Computed values

With rVV10, we obtain for Bi2Hg3S2Cl8 (C2/m, No. 12) an a-axis length of 13.213 angstrom, a cell parameter along the b axis of 7.495 angstrom, a c of 9.370 angstrom and a beta of 117.64 deg. Experiment gives it a = 12.938, b = 7.383, c = 9.261 Å (on the paper's own axes).

With RPBE, we obtain for åkermanite (Ca2MgSi2O7) a rigidity modulus μ of the isotropic aggregate of 26.7 GPa, a polycrystalline elastic modulus E of 71.5 GPa, an orientation-averaged Poisson's ratio of 0.341, an elastic stiffness coefficient c11 of 123 GPa, an elastic stiffness coefficient c12 of 80.7 GPa and an elastic stiffness coefficient c13 of 35.8 GPa. In the lab, it shows a C11 of 175 GPa (295 K, piezoelectric resonance) and a C13 of 66 GPa (295 K, piezoelectric resonance).

With optB88-vdW, we obtain for nine-layer rhombohedral BaRuO3 a mean atomic volume of 13.9 Å^3/atom. Experiment gives it a volume of 13.78 Å³/atom (diffraction).

With LAK, we obtain for TiBe12 (I4/mmm, No. 139) an a-axis length of 7.333 angstrom and a c of 4.167 angstrom. In experiments on it, a = 7.35, c = 4.19 Å (powder diffraction).

Calculations on olivine Mg2SiO4 (geometry optimized with r2SCAN) with r2SCAN with independent particles and HSE06's gap, where absorption reaches 1 per μm yield a theoretical optical energy gap of 7.20 eV. In experiments on it, the band gap is 7.8 eV (forsterite).

Calculations on RuSe2 (Pa-3, No. 205) with DFT-PBE yield a mean atomic volume of 18.0 Å^3/atom. Experiment gives RuSe2 (Pa-3) a volume of 17.41 Å³/atom (diffraction).

Calculations on NbI5 (P-1, No. 2) with vdW-DF-cx yield a formation enthalpy of -0.42 eV/atom. Measurements on NbI5 (phase not stated) find a formation enthalpy of -64.6 kcal/mol (298 K).

Calculations on orthorhombic NaBF4 with HSE06+D3 yield a theoretical smallest direct gap of 10.73 eV.

Calculations on CsIO3 (R3m, No. 160) with DFT-HSE06 yield a formation enthalpy of -0.87 eV/atom. Experiment gives CsIO3 (phase not stated) a formation enthalpy of -526.3 kJ/mol (298 K).

With HSE06+D3, we obtain for Bi4Si3O12 (I-43d) a mean atomic volume of 14.0 Å^3/atom. In experiments on it, the volume is 14.38 Å³/atom (diffraction).

Calculations on RbCuZrSe3 (Cmcm, No. 63) with vdW-DF3-opt2 yield a mean atomic volume of 24.7 Å^3/atom.

Calculations on spinel ZnCr2O4 with rVV10 yield an a-axis length of 8.415 angstrom. In the lab, ZnCr2O4 (Fd-3m) shows a = 8.33 Å (H1_1 (spinel type), diffraction).

With optB86b-vdW, we obtain for Cs2HgCl4 (Pnma) a bulk modulus B0 of 13 GPa.

With HSEsol, we obtain for FeSiO3 (Pbca, No. 61) a spin contribution to the Fe magnetic moment of 3.46 μB.

With B3LYP, we obtain for pyrite FeS2 (Pa-3, No. 205) an optical permittivity ε_opt of 9.41. Measurements on it find an electronic permittivity of 21.32 (infrared reflectivity oscillator fit).

Calculations on IrSi3 (P6_3mc, No. 186) with r2SCAN0 yield a formation enthalpy of 0.04 eV/atom.

Calculations on FeOCl (Pmmn, No. 59) with PBE0 yield a theoretical smallest direct gap of 4.13 eV.

Calculations on BaMn2Sb2 (I4/mmm, No. 139) with r2SCAN0 yield a theoretical smallest direct gap of 1.95 eV. In experiments on BaMn2Sb2 (I4/mmm), the band gap is 0.41 eV (tetragonal ThCr2Si2-type, four-probe electrical resistivity).

Calculations on Li2TiGeO5 (P4/nmm, No. 129) with r2SCAN+D3 yield a theoretical band gap Eg of 4.14 eV.

With vdW-DF3-opt2, we obtain for TaPt3 (P2_1/m, No. 11) a mean atomic volume of 15.6 Å^3/atom. As measured, it has a volume of 15.35 Å³/atom (diffraction).

Calculations on MgO (Fm-3m, No. 225) with r2SCAN+D4 yield a longitudinal acoustic velocity (vL) of 9.87 km/s, a vT of 6.17 km/s and a Debye characteristic temperature of 962 K. As measured, it has a longitudinal speed of sound of 9.709 km/s (rock salt, 293 K, Hill average of single-crystal constants, resonance), a transverse speed of sound of 6.05 km/s (Voigt-Reuss-Hill average of measured elastic constants) and a Debye temperature of 946 K (calorimetric, low-temperature limit).

With PBE+D3, we obtain for zinc blende BeTe a mean atomic volume of 21.8 Å^3/atom.

Calculations on alpha-ZnMoO4 with BLYP yield a static εr of 9.6. Measurements on it find a static permittivity of 8.67 (ceramic, microwave frequency).

Calculations on TiRh (P4/mmm) with DFT-HSE06 yield a mean atomic volume of 14.6 Å^3/atom. When it is measured, the volume is 14.60 Å³/atom (diffraction).